DD-RSH-CAM gives CsF6RbSe in P3m1, no. 156 a calculated minimum direct band gap of 8.699 eV.
DFT-HSE06 gives MgZn2S2Se in I-4m2 (+1.5% shear strain between [110] and [001]) a calculated Eg of 3.15 eV.
PET-MAD-S 1.6 (machine-learned potential) predicts that AuClCs2 in R3m, no. 160 has a frequency of the lowest Γ-point optical mode (negative values denote imaginary frequencies) of 45.83 cm⁻¹.
DFT-r2SCAN gives In4GaP2Sb3 in R3m (+2.4% biaxial strain in the (0001) plane, other dimensions held) a mean NN distance of 2.671 Å, a min. P–1NN distance of 2.575 Å and a first-shell P bond distance (max.) of 2.700 Å.
PET-OMAD-S (machine-learned potential) gives HfNiP in P-6m2, no. 187 ((0001) in-plane biaxial strain of -2.4%) (remark: without LO-TO splitting) a highest phonon wavenumber at q = 0 (without LO–TO splitting) of 500 cm⁻¹.
TPSS gives ZrCuAl in P63/mmc (on the lattice of TiCuAl) a calculated Eg of 0.00 eV.
When BeTe (F-43m) is measured, the smallest direct gap is 4.1 eV (298 K). DFT-HSE06 gives beryllium telluride in P42/mnm, no. 136 a calculated minimum direct band gap of 2.946 eV.
HSE03 gives CGe4SiSn2 in Fmm2, no. 42 an average volume per atom of 21.9 Å³ per atom.
DFT-HSE06 predicts that AuLaSnZn2 in I4mm, no. 107 has a calculated Eg of 0.00 eV.
DFT-HSE06 predicts that Al4CuIr2Pt in C222, no. 21 (remark: without LO-TO splitting) has a highest phonon wavenumber at q = 0 (without LO–TO splitting) of 481 cm⁻¹.
PET-OMAD-S (machine-learned potential) predicts that Cu2GeHgSe2Te2 in Fmm2, no. 42 ((010) in-plane biaxial strain of -1.6%) (remark: without LO-TO splitting) has a highest phonon wavenumber at q = 0 (without LO–TO splitting) of 243 cm⁻¹.
DFT-PBEsol gives Ti2Ag2InGa in P-6m2 a product of resistivity and electron mean free path in the ab plane of 27.27 10⁻¹⁶ Ω m², a c-axis resistivity–mean free path product of 5.178 10⁻¹⁶ Ω m², a polycrystalline Poisson's ratio ν (Hill average) of 0.304, a polycrystalline P-wave velocity of 4.846 km s⁻¹, a transverse acoustic velocity vT in polycrystalline form of 2.573 km s⁻¹ and an elastic-constant Debye temperature TD of 332.4 K.
MACE-MPA-0 (machine-learned potential) predicts that Heusler AlCo2Nb (remark: without LO-TO splitting) has a highest phonon wavenumber at q = 0 (without LO–TO splitting) of 322 cm⁻¹.
DFT (LDA) gives InPt2Y2 in Immm, no. 71 a frequency of the lowest Γ-point optical mode (negative values denote imaginary frequencies) of 70.32 cm⁻¹.
SG4 gives Au4ScY in C2/m, no. 12 an average volume per atom of 19.0 Å³ per atom.
DFT-PBEsol gives L21 Fe2GaV an elastic stiffness coefficient c44 of 140.4 GPa, a polycrystalline Poisson's ratio ν (Hill average) of 0.272, a polycrystalline P-wave velocity of 7.045 km s⁻¹, a transverse acoustic velocity vT in polycrystalline form of 3.941 km s⁻¹ and an elastic-constant Debye temperature TD of 583.0 K.
DFT-PBEsol gives Al7P4Sb3 in R3m (on the lattice of Ga7P4Sb3) (remark: without LO-TO splitting) a highest phonon wavenumber at q = 0 (without LO–TO splitting) of 453 cm⁻¹.
PBEsol+D3(BJ)-ATM predicts that GaAlBAs3 in Imm2 (remark: doubtful) has a static dielectric constant ε0 of 13.4.
Experiment gives Cu2I4Zn (I-42m) a band gap of 3.1 eV (film, optical absorption). r2SCAN+D3(BJ)-ATM gives Cu2I4Zn in I-42m, no. 121 (uniaxial strain ε = -1% along [100]) a calculated minimum direct band gap of 2.152 eV.
B1WC predicts that Mg4O3Te5 in R3, no. 146 (remark: doubtful: it includes the strain energy of another functional's geometry) has a ΔE_mix vs. Pa-3 MgO2 and Pa-3 MgTe2 of 86.70 meV per atom.
DFT-HSE06 predicts that BaIrO6Sn in P312, no. 149 (remark: not the ground state) has an average volume per atom of 15.7 Å³ per atom.
HSE12 gives Ga3In3S2SeTe3 in P1, no. 1 a calculated minimum direct band gap of 1.686 eV.
MACE-MPA-0 (machine-learned potential) predicts that GaIr2Zn in Fm-3m, no. 225 (lattice parameters set to ZnCo2Ga values) (remark: without LO-TO splitting) has a highest phonon wavenumber at q = 0 (without LO–TO splitting) of 295 cm⁻¹.
DFT-PBEsol predicts that HfNScSn in P63mc, no. 186 (remark: without LO-TO splitting) has a highest phonon wavenumber at q = 0 (without LO–TO splitting) of 516 cm⁻¹.